Simulation summary

According to r2SCAN+rVV10, La4Sn3Sb8 [#38] has a V/N of 30 A^3/atom.

At the r2SCAN+rVV10 level, CaPtN [#38] shows a V/N of 18 A^3/atom.

At the DFT (r2SCAN) level, CuScS2 [R-3m] shows a V/N of 22 A^3/atom. Measurements on CuScS2 (P3m1) find a volume of 18.40 Å³/atom (diffraction).

At the DFT (r2SCAN) level, Ca2ThS3 [P-3m1] shows a V/N of 23 A^3/atom.